Calculated properties

Compound & Symmetry & Method & Formation enthalpy [eV per atom] & experiment \\
\hline
RhSi$_{2}$ & Fm$\bar{3}$m & PBEsol & -0.6 & - \\
BaSrTiSeS$_{3}$ & P2$_{1}$ & MACE-MPA-0 (machine-learned potential) & -1.8 & - \\
sodium wolframate (Na$_{2}$WO$_{4}$) & I$\bar{4}$2m & PBEsol & -2.1 & Na2WO4 (Fd-3m): formation enthalpy = -1542 kJ/mol (298 K, Kubaschewski's thermochemical tables) \\
Ba$_{2}$AuP & R$\bar{3}$m & WC & -0.8 & - \\